First-principles data

We ran PBEsol on SnSi$_{6}$C$_{7}$ (space group R3m) (-1.2% uniaxial strain along [0001]) and found that its volume is 11.0 Å³ per atom.

We ran PBEsol on bismuth antimonate (BiSbO$_{4}$) (space group P$\bar{4}$m2) (at 15 GPa) and found that its volume is 11.7 Å³ per atom. Experiment gives BiSbO4 (C2/c) at ambient pressure a volume of 12.86 Å³/atom (293 K, diffraction).

We ran Stillinger-Weber (force field) on ordered Cd$_{0.5}$Hg$_{0.5}$S (space group Pmn2$_{1}$) and found that its volume is 25.0 Å³ per atom.

We ran PBE+D3(BJ) on Mo4S3Se5 (space group Pm) (+1% uniaxial strain along [100]) and found that its volume is 19.0 Å³ per atom.